When NO2 (P21/c) at ambient pressure is measured, the volume is 13.54 Å³/atom (228 K, diffraction). According to PET-OMat-S+D3(BJ) (machine-learned potential), triclinic nitrogen(IV) oxide (space group P-1, no. 2) (at 4.5 GPa) has a volume of 10.9 Å³/atom.